Formula, Symmetry, experimental value, Method, Remark, Result
Dy2SSe2, No. 62, -, HSE06, 4f levels left out, computed least direct gap 1.17 eV; computed band gap with spin-orbit coupling 1.11 eV
B4O7Pb, No. 31, density 5.85 g/cm³, HSE06, -, computed least direct gap 6.29 eV; computed band gap with spin-orbit coupling 5.06 eV; density 5.86 g/cm³; energy above competing phases -35 meV/atom
ordered MgTe0.75Se0.25, No. 115, -, HSE06, -, computed least direct gap 3.03 eV; density 3.65 g/cm³; energy above competing phases 15 meV/atom
Ga6MoO12, No. 148, -, HSE06, -, computed least direct gap 3.73 eV; computed band gap with spin-orbit coupling 3.67 eV
Cs3F8V, No. 186, -, r²SCAN+U, -, computed least direct gap 0.57 eV; computed band gap with spin-orbit coupling 0.54 eV
Ca5Sb2Te2, No. 64, -, HSE06, -, computed least direct gap 1.31 eV
N6Sr, No. 70, density 2.73 g/cm³, HSE06, -, computed least direct gap 5.00 eV; computed band gap with spin-orbit coupling 5.00 eV; density 2.67 g/cm³; energy above competing phases 103 meV/atom
ordered Hg0.25Zn0.75O, No. 31, -, HSE06, -, computed least direct gap 1.23 eV; computed band gap with spin-orbit coupling 1.22 eV
HfO6Ti2, No. 136, -, HSE06, -, computed least direct gap 3.86 eV; computed band gap with spin-orbit coupling 3.74 eV
BiSbSe2Te, No. 160, "BiSbSe2Te (alloy, R-3m): band gap 0.26 eV (5 K, onset of infrared transmittance)", HSE06, -, computed least direct gap 0.90 eV
PbTe3Tl4, No. 140, "band gap 0.19 eV (tetragonal, single crystal, ellipsometry / UV-vis diffuse reflectance), density 9.161 g/cm³ (tetragonal, calculated from measured lattice parameters, X-ray)", r²SCANh, -, computed least direct gap 0.75 eV; density 8.75 g/cm³; energy above competing phases -14 meV/atom
monoclinic O2Zr, No. 14, "smallest direct gap 5.3 eV (monoclinic, electron energy loss spectroscopy)", HSE06, -, computed least direct gap 5.26 eV
zircon-type O4SiZr, -, "band gap 6.5 eV (body-centred tetragonal, approximate experimental value), density 4.56 g/cm³ (tetragonal, 293 K)", r²SCANh, -, computed least direct gap 6.47 eV; computed band gap with spin-orbit coupling 6.22 eV; density 4.67 g/cm³; energy above competing phases -41 meV/atom
CdMg2S3, No. 43, -, HSE06, -, computed least direct gap 3.61 eV
defect chalcopyrite Al2Se4Zn, -, "band gap 3.68 eV (single crystal, 10 K, direct, from A exciton series limit, E||c, excitonic reflection spectra)", HSE06, -, computed least direct gap 3.36 eV
MoO5Y2, No. 62, -, r²SCAN+U, -, computed least direct gap 2.01 eV
ordered InAs0.5P0.5, No. 115, -, HSE06, -, computed least direct gap 0.89 eV; computed band gap with spin-orbit coupling 0.80 eV
ZrSnSe4, Imm2, -, HSE06, -, computed least direct gap 1.25 eV
AsSbSe3, No. 62, -, HSE06, -, computed least direct gap 0.98 eV
4H-Br2Cd, -, Br2Cd (R-3m): band gap 4.5 eV; Br2Cd (hexagonal): density 5.19 g/cm³ (298 K), HSE06+D3, -, computed least direct gap 4.09 eV; computed band gap with spin-orbit coupling 3.92 eV; density 5.38 g/cm³
AgAlSe4Zn2, No. 82, -, r²SCAN+rVV10, -, computed least direct gap 1.55 eV
Cd2Te3Zn, No. 9, -, HSE06, -, computed least direct gap 1.76 eV; computed band gap with spin-orbit coupling 1.47 eV
Ca3AlAs3, Pnma, -, HSE06, -, computed least direct gap 1.35 eV; computed band gap with spin-orbit coupling 1.26 eV
Cl9K2Ta3, No. 12, -, HSE06, -, computed least direct gap 1.93 eV
zinc-blende TeZn, -, "band gap 2.26 eV (bulk), band gap 2.3 eV (bulk)", HSE06, -, computed least direct gap 2.23 eV; computed band gap with spin-orbit coupling 1.92 eV
Mg2N3Nb, No. 15, -, HSE06, -, computed least direct gap 3.09 eV; computed band gap with spin-orbit coupling 2.38 eV; density 4.17 g/cm³; energy above competing phases -131 meV/atom
BiCa2O6Sc, No. 14, -, HSE06, -, computed least direct gap 3.93 eV
CaGa2P2, P63/mmc, -, HSE06, -, computed least direct gap 1.65 eV; computed band gap with spin-orbit coupling 0.73 eV
FeO6Sr4, No. 167, -, HSE06, -, computed least direct gap 2.84 eV
CsF6GaMg, No. 74, -, r²SCAN+rVV10, -, computed least direct gap 6.91 eV
Li4P2Sr, No. 166, -, HSE06, -, computed least direct gap 2.47 eV; computed band gap with spin-orbit coupling 1.63 eV
Ag2GeHgSSe3, No. 1, -, r²SCANh, -, computed least direct gap 1.20 eV; computed band gap with spin-orbit coupling 1.15 eV; density 6.22 g/cm³; energy above competing phases 3 meV/atom